orthorhombic TaCrMo₂P₄ (Pmm2) | PET-OMat-S (machine-learned potential) | Voigt–Reuss–Hill shear modulus: 121.7 GPa | modulus of elasticity (Hill average): 303.4 GPa | νH: 0.246 | speed of sound (longitudinal, polycrystalline): 6.743 km s⁻¹ | polycrystalline transverse sound velocity: 3.912 km s⁻¹ | Debye temperature derived from elastic moduli: 532.2 K
Al3PSb2 (P3m1) | PET-OMat-S (machine-learned potential) | Voigt–Reuss–Hill shear modulus: 29.90 GPa | modulus of elasticity (Hill average): 76.07 GPa | c11: 96.84 GPa | c12: 37.81 GPa | c13: 28.88 GPa | c33: 116.6 GPa
zinc blende copper(I) chloride | GGA-PBEsol (remark: doubtful) | Voigt–Reuss–Hill shear modulus: 10.31 GPa | modulus of elasticity (Hill average): 29.43 GPa | c11: 75.34 GPa | c12: 63.44 GPa | c44: 14.89 GPa | νH: 0.427; vs experimental value: shear modulus 8.9 GPa, Young's modulus 24.8 GPa, C11 47 GPa (sphalerite, 300 K), C12 36.3 GPa (single crystal, 300 K), C44 13.6 GPa (cubic, single crystal, 298 K), Poisson's ratio 0.396 (zincblende, Hill average from single-crystal stiffnesses, ultrasonic pulse)
orthorhombic HfSnS₄ (Imma) | PET-OMAD-S (machine-learned potential) | Voigt–Reuss–Hill shear modulus: 29.09 GPa | modulus of elasticity (Hill average): 71.34 GPa | νH: 0.226 | speed of sound (longitudinal, polycrystalline): 3.978 km s⁻¹ | polycrystalline transverse sound velocity: 2.366 km s⁻¹ | Debye temperature derived from elastic moduli: 275.6 K
cubic strontium titanate | rigid-ion Morse (force field) | Voigt–Reuss–Hill shear modulus: 96.33 GPa | modulus of elasticity (Hill average): 242.8 GPa | c11: 255.1 GPa | c12: 125.9 GPa | c44: 125.9 GPa; vs experimental value: shear modulus 115 GPa, Young's modulus 267 GPa, C11 318.1 GPa (cubic, single crystal), C12 105 GPa (cubic), C44 120.8 GPa (cubic perovskite, single crystal, 295 K, resonant ultrasound spectroscopy)
orthorhombic ordered In₀.₅Al₀.₅As₀.₅Sb₀.₅ (Pmm2), with the lattice vectors of GaAlAsSb | GGA-PBEsol | Voigt–Reuss–Hill shear modulus: 25.24 GPa | modulus of elasticity (Hill average): 68.80 GPa
rhombohedral ordered Ga₀.₈In₀.₂P₀.₈As₀.₂ (R3m) | GFN1-xTB (tight binding) | Voigt–Reuss–Hill shear modulus: 35.61 GPa | modulus of elasticity (Hill average): 91.14 GPa | c11: 121.0 GPa | c12: 44.45 GPa | c13: 38.85 GPa | c33: 134.5 GPa
CsNa3Se6 (Cm) | PET-MAD-S 1.6 (machine-learned potential) | Voigt–Reuss–Hill shear modulus: 10.22 GPa | modulus of elasticity (Hill average): 25.97 GPa | νH: 0.270 | speed of sound (longitudinal, polycrystalline): 2.888 km s⁻¹ | polycrystalline transverse sound velocity: 1.621 km s⁻¹ | Debye temperature derived from elastic moduli: 175.1 K
orthorhombic MnHfSi (Cmcm) | MACE-MPA-0 (machine-learned potential) | Voigt–Reuss–Hill shear modulus: 86.43 GPa | modulus of elasticity (Hill average): 216.0 GPa | highest phonon frequency at q = 0 for the cell used in the calculation: 322.1 1/cm | νH: 0.249 | speed of sound (longitudinal, polycrystalline): 5.198 km s⁻¹ | polycrystalline transverse sound velocity: 3.003 km s⁻¹
cubic ordered InAs₀.₇₅P₀.₂₅ (P4̄3m) | DFT-LDA | Voigt–Reuss–Hill shear modulus: 28.36 GPa | modulus of elasticity (Hill average): 73.88 GPa | c11: 87.07 GPa | c12: 49.94 GPa | c44: 37.69 GPa | νH: 0.302
orthorhombic Mn₂Fe₂PdNi₃ (Pmmm) | MACE-MPA-0 (machine-learned potential) | Voigt–Reuss–Hill shear modulus: 81.10 GPa | modulus of elasticity (Hill average): 206.6 GPa
orthorhombic VW₃Ge₄Si₄ (Imm2) | MACE-MPA-0 (machine-learned potential) | Voigt–Reuss–Hill shear modulus: 143.2 GPa | modulus of elasticity (Hill average): 343.4 GPa | νH: 0.199 | speed of sound (longitudinal, polycrystalline): 6.237 km s⁻¹ | polycrystalline transverse sound velocity: 3.825 km s⁻¹ | Debye temperature derived from elastic moduli: 519.0 K
alpha-Sn (Fd-3m) | PET-OMat-S (machine-learned potential) | Voigt–Reuss–Hill shear modulus: 17.57 GPa | modulus of elasticity (Hill average): 44.94 GPa | c11: 48.70 GPa | c12: 26.46 GPa | c44: 23.88 GPa | νH: 0.279; vs experimental value: C11 69 GPa (cubic, single crystal), C12 29 GPa (diamond), C44 36.2 GPa (semiconducting form); Sn (I41/amd): Poisson's ratio 0.36; Sn (β (tetragonal), I41/amd): shear modulus 20.6 GPa, Young's modulus 44 GPa
tetragonal ordered Hg₀.₂Zn₀.₈Te (I4̄m2) | SevenNet-l3i5 (machine-learned potential) | Voigt–Reuss–Hill shear modulus: 17.47 GPa | modulus of elasticity (Hill average): 46.13 GPa | c11: 71.47 GPa | c12: 20.06 GPa | c13: 36.28 GPa | c33: 56.45 GPa
rhombohedral Li₂VNbO₆ (R3) | PET-OMAD-S (machine-learned potential) | Voigt–Reuss–Hill shear modulus: 52.67 GPa | modulus of elasticity (Hill average): 135.7 GPa | c11: 193.8 GPa | c12: 55.83 GPa | c13: 64.71 GPa | c33: 202.8 GPa
rhombohedral PbCdSe₂ (R3̄m) | SevenNet-0 (machine-learned potential) | Voigt–Reuss–Hill shear modulus: 19.92 GPa | modulus of elasticity (Hill average): 53.36 GPa | c11: 76.04 GPa | c12: 43.98 GPa | c13: 42.24 GPa | c33: 90.49 GPa
cubic barium sulfide (Fm3̄m), with the lattice vectors of PbS | MACE-MPA-0 (machine-learned potential) | Voigt–Reuss–Hill shear modulus: 31.62 GPa | modulus of elasticity (Hill average): 84.55 GPa | c11: 209.2 GPa | c12: 25.02 GPa | c44: 12.40 GPa | νH: 0.337
trigonal KEuNi₂As₂ (P3̄m1) | PET-OMat-S (machine-learned potential) | Voigt–Reuss–Hill shear modulus: 21.42 GPa | modulus of elasticity (Hill average): 56.07 GPa | c11: 107.8 GPa | c12: 68.12 GPa | c13: 18.02 GPa | c33: 59.17 GPa
orthorhombic ordered Mg₀.₄Cd₀.₂Zn₀.₄O (Imm2) | MACE-MPA-0 (machine-learned potential) | Voigt–Reuss–Hill shear modulus: 36.32 GPa | modulus of elasticity (Hill average): 98.20 GPa | νH: 0.352 | speed of sound (longitudinal, polycrystalline): 5.816 km s⁻¹ | polycrystalline transverse sound velocity: 2.781 km s⁻¹ | Debye temperature derived from elastic moduli: 394.6 K
rhombohedral TaVWC₂ (R3m) | PET-OMAD-S (machine-learned potential) | Voigt–Reuss–Hill shear modulus: 125.3 GPa | modulus of elasticity (Hill average): 325.6 GPa | c11: 456.7 GPa | c12: 151.0 GPa | c13: 195.3 GPa | c33: 439.6 GPa
Ni7Au (Fm-3m), on the lattice of CuNi7 | MACE-MPA-0 (machine-learned potential) | Voigt–Reuss–Hill shear modulus: 109.0 GPa | modulus of elasticity (Hill average): 290.4 GPa | c11: 371.1 GPa | c12: 246.1 GPa | c44: 158.2 GPa | νH: 0.332
CSi2 (Imma) | GFN1-xTB (tight binding) (remark: doubtful: it relaxed to a cell whose proportions differ from the given one's by over 8%) | Voigt–Reuss–Hill shear modulus: 40.73 GPa | modulus of elasticity (Hill average): 110.6 GPa
CuAu-ordered GaP₀.₅As₀.₅ | PET-OMat-S (machine-learned potential) | Voigt–Reuss–Hill shear modulus: 42.43 GPa | modulus of elasticity (Hill average): 104.7 GPa | c11: 129.5 GPa | c12: 21.05 GPa | c13: 45.54 GPa | c33: 106.6 GPa
tetragonal ordered Sn₀.₅Si₀.₅O₂ (I4̄m2) | GGA-PBEsol | Voigt–Reuss–Hill shear modulus: 72.04 GPa | modulus of elasticity (Hill average): 191.7 GPa | c11: 300.8 GPa | c12: 115.7 GPa | c13: 144.8 GPa